TiTaCo3Al3 (space group P-4m2), neutral Ti-on-Ta antisite, 32-atom cell, from the pure elements by DFT (LDA) (remark: doubtful: it includes the strain energy of another functional's geometry) => formation energy -0.72 eV
GeSSe, sheet by DFT-r2SCAN (remark: doubtful) => ionization energy 6.19 eV
Ga2InSb3 (space group Cm, no. 8), (010) slab, t_film = 13.5 Å by DFT-r2SCAN => ionization energy 4.70 eV
Al2Pd2La (space group P4/nmm, no. 129), (100) slab, t_film = 6.6 Å by DFT-PBEsol => average nearest-neighbor distance 2.593 Å, geometric slab thickness excluding atomic radii 4.685 Å, minimum atomic pair distance r_min 2.418 Å
Ge5SiN8 (space group Pm), neutral N vacancy (site 3 of 8), 28-atom cell, from the pure elements by PBEsol+D3 (remark: doubtful: it includes the strain energy of another functional's geometry) => formation energy 2.72 eV
Hf3Zr2S10 (space group C2/m) by PBE+D3(BJ) => formation energy -1.70 eV per atom
PtZrGe2 (space group Pmn21, no. 31) by DFT-PBEsol => formation energy -0.63 eV per atom
ordered Cd0.5Zn0.5O (space group Pmc21, no. 26), (010) slab, t_film = 6.1 Å by DFT (LDA) => specific surface energy 1.04 J/m²
rock-salt PbSe (space group Fm-3m), (110) surface, 11.0 Å film by DFT-PBE => average nearest-neighbor distance 2.987 Å, geometric slab thickness excluding atomic radii 8.659 Å, minimum atomic pair distance r_min 2.939 Å
TaHfS2Se2 (space group Pm, no. 6), isolated sheet, 2-layer by PBE+D3(BJ) (remark: doubtful) => work function 5.13 eV
HfZrN2 (space group P4/mmm) by DFT-PBE => C13 107.9 GPa, C33 560.2 GPa, C44 116.0 GPa, Voigt-Reuss-Hill Poisson ratio ν_VRH 0.253, longitudinal wave speed cL in a polycrystal 6.694 km/s, transverse acoustic velocity vT in polycrystalline form 3.851 km/s
AlSb, (110) slab, t_film = 13.2 Å by LAK => conduction band minimum below the vacuum level 3.93 eV; vs measured: electron affinity = 3.65 eV (single crystal, (110) face, photoelectric threshold minus gap)
PdBr2 (space group R-3m, no. 166), isolated sheet, 2-layer by rev-vdW-DF2 => average nearest-neighbor distance 2.640 Å, thickness t measured between outermost atomic centres 8.604 Å, mean interlayer distance 5.660 Å
Si2N2O (space group Cmc21, no. 36), (010) slab, t_film = 8.3 Å by DFT-PBE => ionization energy 6.55 eV
beta-HgS (space group F-43m) by PET-MAD-S 1.6 (machine-learned potential) => volume 26.2 Å3/atom; vs measured: volume = 25.05 Å³/atom (diffraction)
Zn2CdMgS4 (space group P3m1, no. 156) by HSE06@PBE => calculated width of the largest electronic gap close to EF 2.581 eV, calculated occupied-unoccupied gap 2.581 eV
α-quartz BeF2, (0001) slab, t_film = 5.2 Å by DFT (LDA) => ionization energy 9.90 eV
Mg6P3BrCl2 (space group R32) by PET-OMAD-S+D3(BJ) (machine-learned potential) => bulk modulus 55 GPa
SnZrBa2O6 (space group P4/mmm, no. 123), bismuth dopant on a zirconium site, 1/4 substitution by vdW-DF-cx (remark: doubtful) => total spin magnetic moment of the cell 0.000 μB, maximum local spin moment 0.000 μB
Pt2CsSe3 (space group R-3m, no. 166) by DFT-PBEsol (remark: doubtful) => average high-frequency dielectric constant 9.593, n∞ (orientational average) 3.097
Hg2Cd2S3Se (space group R3m, no. 160) by DFT-PBEsol => calculated occupied-unoccupied gap 0.000 eV
ordered Ge0.125Si0.875 (space group P-43m, no. 215), neutral interstitial silicon, 32-atom cell, Si-rich growth conditions by SevenNet-l3i5 (machine-learned potential) => formation energy 3.42 eV
Sn3S4Se2, isolated sheet by DFT-PBEsol (remark: doubtful) => ionization energy 6.11 eV
ilmenite-type LiNbO3 (space group R-3), (11-20) surface, 10.4 Å film by DFT-PBE => ionization energy 7.05 eV